Simulation summary

[SevenNet-0 (machine-learned potential)] HfTi2GeO8 (Pm): atomic volume = 18 Å^3/atom
[r²SCAN] GaB5Sb2As4 (Cm): atomic volume = 17 Å^3/atom
[GGA-PBE] Sc5Ga3O12 (R3): atomic volume = 11 Å^3/atom
[GFN1-xTB (tight binding)] zinc-blende SiGe (F-43m): atomic volume = 23 Å^3/atom
[GGA-PBEsol] LiLu2Pt (Fm-3m): atomic volume = 20 Å^3/atom
[PET-OMAD-S (machine-learned potential)] PdNiGe2 (Pmn21): atomic volume = 15 Å^3/atom
[GGA-PBEsol] ThCo2 (P6/mmm): atomic volume = 17 Å^3/atom
[GGA-PBEsol] KY2AgO4 (C2/m): atomic volume = 15 Å^3/atom
[GGA-PBE] HfZrO4 (Cmmm): atomic volume = 13 Å^3/atom
[GGA-PBE] CaMnO3 (Pnma) (remark: not the ground state): atomic volume = 11 Å^3/atom
[GGA-PBE] TlSe (P63/mmc): atomic volume = 34 Å^3/atom; vs expt.: TlSe (I4/mcm): volume 28.02 Å³/atom (diffraction)
[MACE-MPA-0+D3(BJ) (machine-learned potential)] KLiBi2O6 (R32): atomic volume = 14 Å^3/atom